First-principles data

KErO2 (#166), +0.8% uniaxial strain along [0001] by DFT (PBEsol) => c-axis length 18.55 angstrom; vs experimental value: unstrained KErO2 (α-NaFeO2 type, R-3m): a = 3.43, c = 18.58 Å (X-ray powder diffraction)
SmFe2C2 (#139), +1.5% biaxial strain in the (100) plane by DFT (PBEsol) => c-axis length 10.02 angstrom, volumetric mass density 8.061 g/cm³, nearest-neighbor distance averaged over all atoms 2.104 angstrom, shortest Fe–neighbor distance in the first coordination shell 1.893 angstrom, maximum distance from Fe to its first-shell neighbors 1.918 angstrom, (100) out-of-plane strain -0.754 %
AuMnZrS4 (#74) by r2SCAN meta-GGA (remark: doubtful: two programs disagree under PBEsol) => c-axis length 10.20 angstrom, average of the 4 shortest interatomic distances from the Au site 2.471 angstrom
Ni2Se3 (R-3m) by r2SCAN+rVV10 (remark: doubtful) => c-axis length 23.84 angstrom
ZnS (P3m1), -1% biaxial strain in the (10-10) plane by r2SCAN meta-GGA => c-axis length 30.80 angstrom, volumetric mass density 4.189 g/cm³, nearest-neighbor distance averaged over all atoms 2.320 angstrom, shortest S–neighbor distance in the first coordination shell 2.318 angstrom, maximum distance from S to its first-shell neighbors 2.332 angstrom, (10-10) out-of-plane strain 0.802 %; vs experimental value: unstrained ZnS (α (hexagonal), P63mc): density = 4.09 g/cm³ (theoretical density)
CaSiF6 (R-3) by HSE06 hybrid DFT => c-axis length 13.69 angstrom, nearest-neighbor distance averaged over all atoms 1.763 angstrom, shortest F–neighbor distance in the first coordination shell 1.692 angstrom, maximum distance from F to its first-shell neighbors 1.692 angstrom; vs experimental value: a = 5.35, c = 13.583 Å (laboratory powder X-ray diffraction)
RuCoAg2Al6 (#156), -2.4% biaxial strain in the (10-10) plane by r2SCAN meta-GGA => c-axis length 10.12 angstrom, volumetric mass density 5.811 g/cm³, nearest-neighbor distance averaged over all atoms 2.453 angstrom, shortest Al–neighbor distance in the first coordination shell 2.401 angstrom, maximum distance from Al to its first-shell neighbors 2.842 angstrom, (10-10) out-of-plane strain 1.900 %
Pt4GeTe5 (#166), +2.4% biaxial strain in the (11-20) plane by r2SCAN meta-GGA => c-axis length 49.36 angstrom, volumetric mass density 10.97 g/cm³, nearest-neighbor distance averaged over all atoms 2.779 angstrom, shortest Te–neighbor distance in the first coordination shell 2.741 angstrom, maximum distance from Te to its first-shell neighbors 3.008 angstrom, (11-20) out-of-plane strain -2.173 %
Ir4Au5Ni (#123) by r2SCAN meta-GGA (remark: doubtful) => c-axis length 19.73 angstrom
BaSb2Nb2O9 (I4/mmm) by r2SCAN+D3(BJ) (remark: doubtful: two programs disagree under rev-vdW-DF2) => c-axis length 23.79 angstrom
Fr2NaLiSe2 (P-4m2), -3% uniaxial strain along [100] by HSE06 hybrid DFT => c-axis length 8.357 angstrom, volumetric mass density 5.383 g/cm³, nearest-neighbor distance averaged over all atoms 3.093 angstrom, shortest Na–neighbor distance in the first coordination shell 2.815 angstrom, maximum distance from Na to its first-shell neighbors 2.864 angstrom, ⟨ε⊥⟩ 1.058 %
Mg3Y4Sn (#166), -1.6% uniaxial strain along [11-20] by r2SCAN meta-GGA => c-axis length 26.20 angstrom, volumetric mass density 4.256 g/cm³, nearest-neighbor distance averaged over all atoms 3.213 angstrom, shortest Sn–neighbor distance in the first coordination shell 3.244 angstrom, maximum distance from Sn to its first-shell neighbors 3.266 angstrom, ⟨ε⊥⟩ 0.465 %
carbon diselenide (CSe2) (#64), at 3 GPa by r2SCAN+D3(BJ) (remark: doubtful) => c-axis length 8.639 angstrom
stannite CZGeSe, -1% biaxial strain in the (100) plane by r2SCAN meta-GGA => c-axis length 11.08 angstrom, volumetric mass density 5.587 g/cm³, nearest-neighbor distance averaged over all atoms 2.398 angstrom, shortest Zn–neighbor distance in the first coordination shell 2.472 angstrom, maximum distance from Zn to its first-shell neighbors 2.472 angstrom, (100) out-of-plane strain 1.195 %; vs experimental value: unstrained Cu2ZnGeSe4 (I-42m): c = 11.04 Å (reported as stannite, Cu/Zn disorder likely, X-ray diffraction); unstrained Cu2ZnGeSe4 (tetragonal stannite, I-42m): density = 5.5 g/cm³ (observed)
TiVN2 (#166), +2.4% uniaxial strain along [11-20] by r2SCAN meta-GGA => c-axis length 14.30 angstrom, volumetric mass density 5.734 g/cm³, nearest-neighbor distance averaged over all atoms 2.075 angstrom, shortest Ti–neighbor distance in the first coordination shell 2.084 angstrom, maximum distance from Ti to its first-shell neighbors 2.108 angstrom, ⟨ε⊥⟩ -0.610 %
hexagonal cadmium(II) sulfide, +1% biaxial strain in the (10-10) plane by DFT (PBEsol) => c-axis length 6.788 angstrom, volumetric mass density 4.793 g/cm³, nearest-neighbor distance averaged over all atoms 2.529 angstrom, shortest Cd–neighbor distance in the first coordination shell 2.529 angstrom, maximum distance from Cd to its first-shell neighbors 2.540 angstrom, (10-10) out-of-plane strain -1.131 %; vs experimental value: unstrained CdS (P63mc): density = 4.84 g/cm³ (300 K); unstrained CdS (hexagonal, P63mc): a = 4.137, c = 6.716 Å